Compound, Space group, Case, Method, Remark, Result, measured
CaCuNiP2, I-4m2, -, PET-OMat-S (machine-learned potential), -, GH 62.58 GPa; VRH Young's modulus 157.0 GPa; elastic tensor component C11 194.9 GPa; elastic tensor component C12 42.31 GPa; elastic tensor component C13 73.16 GPa; elastic tensor component C33 195.7 GPa, -
Y₃Ag₂In, P4/mmm, -, DFT (PBEsol), -, elastic tensor component C33 98.30 GPa; elastic tensor component C44 40.47 GPa; direction-averaged Drude plasma frequency 3.369 eV; intraband plasma frequency ωp (E ∥ ab) 3.501 eV; intraband plasma energy for polarisation parallel to the c axis 3.090 eV; direction-averaged ρλ 18.28 10⁻¹⁶ Ω m², -
Co₇Al, Fm3̄m, -, PBEsol+DMFT, -, largest persistent d-electron local moment in the paramagnet 0.723 Bohr magnetons; maximum short-time (τ = 0) d-shell moment 1.642 Bohr magnetons; quasiparticle mass renormalization 2.067, -
Mg₅CdTe₆, P31m, -, DFT (r2SCAN), -, εs 8, -
FeV, Pm3̄m, "(001) biaxial strain, ε = -3%", DFT (r2SCAN), doubtful, atomic volume 12 A^3/atom, unstrained FeV (Pm-3m): volume = 12.32 Å³/atom (diffraction)
PtSeSO₈, Cm, -, DD-r2SCANH, -, theoretical energy gap 5.2 eV, -
rock-salt CdS, Fm-3m, +1% biaxial strain in the (111) plane, TM, -, atomic volume 20 A^3/atom, unstrained CdS (F-43m): volume = 24.81 Å³/atom (diffraction)
Sc₂AlTl, Fm3̄m, -, DFT (r2SCAN), -, D(E) averaged from about 0.2 eV below to about 0.2 eV above EF 0.596 states/eV per atom; average Fermi velocity 3.083 10⁵ m/s, -
Y₂GaTe, R3̄m, -, PET-MAD-S 1.6 (machine-learned potential), without LO-TO splitting, highest optical phonon frequency at Γ 185 cm-1, -
Hf3Ga5, Pmmm, -, r2SCAN+SOC, -, enthalpy of formation -0.5 eV atom⁻¹, -
Co₂Si (dicobalt silicide), Fm3̄m, -, DFT (PBEsol), -, "density 6.873 g cm⁻³; mean nearest-neighbour (NN) spacing 2.254 Å; lattice parameter a 5.205 Å; ⟨dNN⟩ (Co site, 4-fold coordination) 2.254 Å", "Co2Si (α (orthorhombic), Pnma): density = 7.42 g/cm³"
BaCaCu₂Si₂, P3̄m1, -, MACE-MPA-0 (machine-learned potential), -, B0 48 GPa, -